| Compound | Symmetry | System | Method | Remark | Result | experimental value |
|---|---|---|---|---|---|---|
| (112̄0) AgLaSeTe surface | R3̄m, no. 166 | 4.7 Å thick layer | r2SCAN | - | ionization potential 5.11 eV | - |
| (100) ZnScMg₂ surface | I4/mmm, no. 139 | 9.0 Å thick layer | r2SCAN | - | work function Φ 3.67 eV | - |
| HfZrCN | P3m1 | Cl substituting for N (site 1 of 3), 1 in 9 | HSE06 | - | D(E) averaged from about 0.4 eV below to about 0.4 eV above E_F 0.214 states/eV per atom | - |
| (101̄0) Pb₂MgSe₃ surface | P3̄m1, no. 164 | 7.2 Å thick layer | PBEsol | - | calculated energy gap 0.98 eV | - |
| PtCs₃O₄ | I4/mmm, no. 139 | - | MACE-MPA-0 (machine-learned potential) | - | atomic volume 24.4 Å^3/atom | - |
| Cu₂LaO₄ | I4₁/a, no. 88 | - | optPBE-vdW | - | D(E) averaged from about 0.4 eV below to about 0.4 eV above E_F 0.391 states/eV per atom; spin polarization around the Fermi energy 11.53 %; maximum local spin moment 0.239 μB | - |
| Ga6NP5 | P3m1 | neutral Ga vacancy (site 2 of 6), 48-atom cell, from the pure elements | SG4 | doubtful | defect formation energy 3.75 eV | - |
| AgNiSe₃ | C2/m, no. 12 | - | LDA | doubtful: it includes the strain energy of another functional's geometry | ΔE_f -0.12 eV/atom | - |
| AlGaInAs₃ | C2, no. 5 | bismuth at the arsenic position (Bi_{As}) (next to 1 Al, 1 Ga and 2 In), site fraction 1/18 | MACE-MPA-0 (machine-learned potential) | - | ΔE_sub 1.19 eV | - |
| (100) Ni₅CoRh₄ surface | C2/m, no. 12 | 12.8 Å thick layer | LDA | - | work function Φ 4.78 eV | - |
| TaMo2WS8 | Imm2 | - | MACE-MPA-0 (machine-learned potential) | doubtful: it includes the strain energy of another functional's geometry | mixing energy relative to TaMoS₄ and MoWS₄ in the P6̄m2 structure 3.425 meV atom⁻¹ | - |
| Co₃Si | I4/mmm, no. 139 | - | PBEsol | - | atomic volume 10.4 Å^3/atom | - |
| TiAl3-type Pd3In | I4/mmm | As substituting for In, 1 in 8 | HISS | - | D(E) averaged from about 0.4 eV below to about 0.4 eV above E_F 0.246 states/eV per atom | - |
| (110) SnZnRhRu surface | F4̄3m, no. 216 | 6.5 Å thick layer | HSE06 | - | D(E) averaged from about 0.2 eV below to about 0.2 eV above E_F 0.371 states/eV per atom | - |
| CaBaO₂ | Pnma, no. 62 | yttrium at the barium position (Y_{Ba}), site fraction 1/8 | r²SCAN+D3(BJ) | - | calculated largest E_g near the Fermi energy 2.874 eV; calculated energy separation between the highest filled and lowest empty states 0.114 eV | - |
| Pb₂NaRbSbAs | Cm, no. 8 | - | LDA | - | atomic volume 31.4 Å^3/atom | - |
| PbCdSn2Se4 | Pmmm | neutral Sn vacancy, 32-atom cell | HSE06 | - | calculated energy separation between the highest filled and lowest empty states 0.000 eV | - |
| NiCoRh₂Sc₄ | C2/m, no. 12 | - | r2SCAN | - | calculated energy gap 0.00 eV | - |
| KCN | Pmmn | (001) surface, 5.3 Å film | PBEsol | - | ionization potential 6.28 eV | - |
| barium zirconium oxide (BaZrO₃) | Imma, no. 74 | tantalum at the zirconium position (Ta_{Zr}), site fraction 1/8 | OFR2 | doubtful | net μ_spin per cell 0.253 μB; maximum local spin moment 0.055 μB | - |
| (110) Ni₃Fe₂Mn₅ surface | Cmmm, no. 65 | 9.3 Å thick layer | HSE06 | doubtful | work function Φ 3.87 eV | - |
| Cs₂P₂MnSe₆ | P2₁/c, no. 14 | arsenic at the selenium position (As_{Se}) (site 2 of 3), 8.33% As doping | PBEsol | - | calculated largest E_g near the Fermi energy 0.463 eV; calculated energy separation between the highest filled and lowest empty states 0.463 eV | undoped Cs2P2MnSe6 (P21/c): band gap = 2.19 eV (powder, 295 K, diffuse reflectance) |
| ZnIr₂Y₃Mg₃ | P31m, no. 157 | neutral native zinc interstitial (Znᵢ), 27-atom simulation cell | r²SCAN+SOC | - | D(E) averaged from about 0.4 eV below to about 0.4 eV above E_F 0.585 states/eV per atom | - |
| Ga₃Co₄Ge | P4/mmm, no. 123 | - | PET-OMat-S (machine-learned potential) | - | bulk modulus K 162 GPa | - |
| rhombohedral sodium azide | - | neutral native sodium interstitial (Naᵢ), 32-atom simulation cell | HISS | - | calculated largest E_g near the Fermi energy 3.712 eV; calculated energy separation between the highest filled and lowest empty states 0.535 eV; net μ_spin per cell 1 μB; maximum local spin moment 0.078 μB | - |
| Au8In2SnPbSb4 | Cmmm | - | PBEsol | - | D(E) averaged from about 0.4 eV below to about 0.4 eV above E_F 0.432 states/eV per atom; highest Γ-point phonon frequency of the simulation cell 141.3 cm^-1; mixing energy relative to Au₄InSnSb₂ and Au₄InPbSb₂ in the I4/mmm structure -1.850 meV atom⁻¹ | - |
| rocksalt strontium monosulfide | Fm3̄m, no. 225 | - | GW (G₀W₀@PBE) | - | calculated energy gap 3.80 eV | band gap = 4.1 eV (298 K) |
| Hf₈B₃C₅ | I4/mmm, no. 139 | - | r2SCAN | - | ΔE_f -0.89 eV/atom | - |
| (100) ZnTa₂Ti₂ surface | Fmmm, no. 69 | 5.2 Å thick layer | MACE-MPA-0 (machine-learned potential) | - | surface formation energy 1.94 J/m² | - |
| AgBSe2 | I-42d | (110) surface, 6.0 Å film | PBEsol | - | ionization potential 5.46 eV | - |
| (100) NiPt₂Fe surface | I4̄m2, no. 119 | 9.3 Å thick layer | LDA | - | work function Φ 5.36 eV | - |
| Rh₂La₅Ge | Fmmm, no. 69 | arsenic at the germanium position (As_{Ge}), site fraction 1/4 | HSE06 | doubtful: it includes the strain energy of another functional's geometry | ΔE_sub -1.12 eV | - |